rev-vdW-DF2 gives tetragonal FeZnTe2 (P-4m2, #115) (+3.6% biaxial strain in the (001) plane, other dimensions held) a magnetization M of 0.00 μB per atom.

PBEsol gives tetragonal Ba2FeNbO6 (P4/mmm, #123) (-0.75% biaxial strain in the (001) plane) a magnetization M of 0.38 μB per atom.

PBE predicts that rhombohedral FeNi4S8 (R-3m, #166) (remark: doubtful) has a magnetization M of 0.16 μB per atom.

PBEsol predicts that trigonal CrCuSeTe (P3m1, #156) has a magnetization M of 0.76 μB per atom.

r²SCAN predicts that monoclinic Hg2NiNb2O8 (C2/c, #15) has a magnetization M of 0.15 μB per atom.

PBE predicts that MnZnTe2 (R3m) (remark: not the ground state) has a magnetization M of 1.25 μB per atom.

PBE+U gives rhombohedral BaSb2Fe2O7 (R32, #155) a magnetization M of 0.00 μB per atom.

HSE06 predicts that cubic Mg4VN4 (P-43m, #215) (+2.4% biaxial strain in the (110) plane, other dimensions held) has a magnetization M of 0.11 μB per atom.

PBEsol predicts that cubic MnFeCoSn (F-43m, #216) (-0.75% uniaxial strain along [110]) has a magnetization M of 1.02 μB per atom. Experimentally, unstrained MnFeCoSn (F-43m) has a saturation moment per atom of 1.025 μB (5 K, SQUID-VSM magnetometry).

PBEsol predicts that monoclinic La2ScTiO6 (Pm, #6) (on the lattice of La2LuScO6) has a magnetization M of 0.10 μB per atom.

LAK predicts that TiNbO4 (I-4m2) (+3.6% biaxial strain in the (001) plane) has a magnetization M of 0.13 μB per atom.

PBE+U predicts that orthorhombic EuSrNb2O7 (Cmc21, #36) has a magnetization M of 0.64 μB per atom.

r²SCAN gives tetragonal HfCoNiSi2 (I-4m2, #119) a magnetization M of 0.24 μB per atom.

PBEsol predicts that tetragonal BaMgIrO4 (I4mm, #107) has a magnetization M of 0.12 μB per atom.

LDA predicts that LaBiFe2O6 (R3) (+2% biaxial strain in the (0001) plane) has a magnetization M of 0.00 μB per atom.

PBE+U gives hexagonal Eu2Re3Ru (P63/mmc, #194) a magnetization M of 2.28 μB per atom.